1. ScSb3Se2Te4, neutral vacancy on the Sb sublattice (V_Sb) (site 3 of 3) in a sheet, 20-atom cell: revPBE (remark: doubtful: the cell, or its vacuum, may be too small for this result) theoretical maximum gap around the Fermi energy 0.918 eV, theoretical HOMO-LUMO energy gap ΔE_HL 0.000 eV
2. ferroelectric orthorhombic hafnium dioxide: MACE-MPA-0 (machine-learned potential) cell volume per atom 11 Å^3/atom; vs experiment: HfO2 (P21/c): volume 11.53 Å³/atom (diffraction)
3. InGaSTe [Pmn2_1], (100) surface plane, 4.1 Å film: DFT-LDA (remark: doubtful: it includes the strain energy of another functional's geometry) surface energy σ 0.3 J/m2
4. YSc2N3 [C2/m], neutral vacancy on the Sc sublattice (V_Sc) (site 1 of 2), 24-atom cell, from the pure elements: PET-OMat-S+D3(BJ) (machine-learned potential) defect formation enthalpy ΔH_f 9.8 eV
5. CdI2-type platinum(IV) selenide, sheet, 5 layers: PBE+D3(BJ) average nearest-neighbor distance ⟨d_NN⟩ 2.523 Å, thickness between the outermost atoms 22.05 Å, mean interlayer distance 4.862 Å
6. In2ScAlN4 [Cm], (010) surface plane, 5.2 Å film: GGA-PBE surface energy σ 1.4 J/m2
7. Ga2In3As5 [R3m]: r2SCAN meta-GGA a 4.198 Å, lattice parameter c 51.51 Å, crystal density 5.441 g/cm^3, average nearest-neighbor distance ⟨d_NN⟩ 2.529 Å, shortest nearest-neighbor distance 2.449 Å
8. WMoSTe3 [P3m1]: HSE06 hybrid DFT theoretical maximum gap around the Fermi energy 0.889 eV, theoretical HOMO-LUMO energy gap ΔE_HL 0.889 eV
9. anti-CdI2-type ditantalum carbide, (10-10) surface plane, 5.4 Å film: GGA-PBEsol density of electronic states g(E) within roughly 0.2 eV on either side of the Fermi level 0.974 states/eV per atom
10. half-Heusler ScPdSb [F-43m], neutral Pd antisite on the Sc site (Pd_Sc), 24-atom cell, from the pure elements: GGA-PBEsol (remark: doubtful) defect formation enthalpy ΔH_f 3.5 eV
11. argutite (germanium oxide), (001) surface plane, 7.3 Å film: SCAN (remark: doubtful: it includes the strain energy of another functional's geometry) surface energy σ 2.6 J/m2
12. cubic argentous oxide, (111) surface plane, 8.0 Å film: r2SCAN meta-GGA VBM depth below vacuum 5.2 eV
13. MgZnSe2 [P63mc], (10-10) surface, 7.1 Å film: vdW-DF-cx VBM depth below vacuum 6.0 eV
14. rock-salt lead(II) selenide [Fm-3m]: GGA-PBEsol max. Γ phonon freq. (computed cell) 89.65 1/cm
15. Au4PbBi [I-4m2], In on the Bi site (In_Bi), under -0.8% of biaxial strain in the (001) plane, 1 in 4: DFT-LDA density of electronic states g(E) within roughly 0.4 eV on either side of the Fermi level 0.316 states/eV per atom
16. HfZrTiN3 [P3m1], (11-20) surface plane, 6.3 Å film: r2SCAN meta-GGA surface energy σ 2.9 J/m2
17. Ga4Se3S [Cm]: rVV10 arithmetic mean of the Voigt and Reuss shear moduli 18.31 GPa, E_Hill 46.08 GPa, Poisson's ratio (Voigt–Reuss–Hill average) 0.258
18. SnSiO4 [Pc], (010) surface plane, 16.0 Å film: GGA-PBEsol average nearest-neighbor distance ⟨d_NN⟩ 1.684 Å, slab thickness d between the centres of the outermost atoms 13.99 Å, shortest nearest-neighbor distance 1.607 Å
19. WMoSi4, (100) film, about 8 Å thick ({001} on the underlying tetragonal axes), with Ge for the outermost Si: WC density of electronic states g(E) within roughly 0.2 eV on either side of the Fermi level 0.589 states/eV per atom
20. cubic BaZrO3 [Pm-3m]: r2SCAN+rVV10 theoretical maximum gap around the Fermi energy 3.700 eV, theoretical HOMO-LUMO energy gap ΔE_HL 3.700 eV; vs experiment: band gap 5.3 eV (cubic perovskite)
21. Mg2ZnCdCl8 [P-1]: PBE+D3(BJ) bulk modulus B 22 GPa
22. alpha-tin(II) selenide, sheet, 2 layers: HSE06@PBE CBM depth below vacuum 3.4 eV; vs experiment: SnSe (orthorhombic (GeS-type, Pnma)): electron affinity 4.03 eV ((100) face, photoemission plus optical absorption)
23. Si2CGe [Cm], neutral Si antisite on the C site (Si_C) (site 3 of 3), 36-atom cell: DFT-LDA mean outward displacement of first-shell atoms from the defect site 0.288 Å, maximum host-atom displacement 0.349 Å
24. MoPt2-type VPt2 [Immm]: SevenNet-l3i5 (machine-learned potential) cell volume per atom 15 Å^3/atom; vs experiment: volume 14.39 Å³/atom (diffraction)